DFT results

Formula & Symmetry & Case & lab value & Functional & Remark & Result \\
\hline
Hf$_{3}$CoGe$_{2}$ & No. 62 & (1 0 0) facet, 15.8 Å thick film & - & DFT-LDA & doubtful: it includes the strain energy of another functional's geometry & surface formation energy 1.98 J/m^2 \\
HfTiGe & No. 129 & neutral Ti antisite on the Hf site, 24-atom supercell & - & r2SCAN meta-GGA & - & mean outward relaxation of the nearest neighbours around the defect -0.038 angstrom; largest atomic shift in the host crystal 0.039 angstrom \\
Mg$_{2}$Sn$_{2}$GeO$_{8}$ & No. 5 & - & - & DFT (PBEsol) & doubtful & hole conductivity effective mass (directional harmonic mean) 2.525 mₑ \\
Sr$_{2}$PdAuIn$_{4}$ & No. 38 & (0 1 0) facet, 6.8 Å thick film & - & r2SCAN meta-GGA & - & work function Φ 3.38 eV \\
TiSnS$_{2}$Se$_{2}$ & No. 8 & P substitutional on S (site 3 of 3), 1-in-12 replacement & - & r2SCAN+SOC & - & density of states within about 0.4 eV of the Fermi energy 0.278 states/eV per atom \\
ordered Cd$_{0.5}$Zn$_{0.5}$Se$_{0.875}$Te$_{0.125}$ & No. 156 & Ag substitutional on Cd (site 3 of 4), 1-in-12 replacement & - & DFT (PBEsol) & - & calculated occupied-unoccupied gap 0.000 eV \\
Sc$_{3}$Te & No. 63 & - & - & DFT (PBEsol) & - & Debye temperature from elastic constants 332.4 K \\
ordered CdSi$_{0.5}$Ge$_{0.5}$O$_{3}$ & No. 146 & - & - & MACE-MPA-0 (machine-learned potential) & - & enthalpy of formation -1.85 eV/atom \\
TiCuGeSi & P4/nmm & (100) surface, 5.4 Å film & - & r2SCAN+rVV10 & - & work function Φ 4.53 eV \\
CoAl$_{2}$ & No. 123 & - & - & DFT-LDA & - & density of states within about 0.4 eV of the Fermi energy 0.452 states/eV per atom \\
GeAs$_{2}$Te$_{4}$ & No. 166 & S substitutional on Ge, 1-in-4 replacement & - & optB88-vdW & - & substitution energy 0.73 eV \\
HfZrCN & No. 156 & neutral N vacancy (next to 6 Zr), 32-atom supercell, elemental reference states & - & HSE06 hybrid DFT & doubtful: it includes the strain energy of another functional's geometry & energy of formation 2.69 eV \\
Na$_{4}$GaI$_{5}$ & No. 12 & - & - & DFT (PBEsol) & - & softest optical mode frequency at q = 0 (negative if unstable) 36.74 1/cm \\
ordered K$_{0.5}$Na$_{0.5}$RuO$_{3}$ & No. 15 & - & - & r2SCAN meta-GGA & not the ground state & net magnetization 0.20 μB/atom \\
La$_{4}$PtSeS$_{2}$ & No. 10 & neutral S vacancy (site 2 of 2), 32-atom supercell, elemental reference states & - & r2SCAN+D3(BJ)+SOC & doubtful: it includes the strain energy of another functional's geometry & energy of formation 5.47 eV \\
perovskite SrIrO3 & Pnma & (100) surface, 11.2 Å film & SrIrO3 (orthorhombic perovskite, Pnma): work function 5.3 eV (film, XPS secondary electron cut-off) & r2SCAN meta-GGA & doubtful: the cells may differ in a second way, such as a distortion that only some of them made, so their differences needn't come from the stated change & work function Φ 5.13 eV \\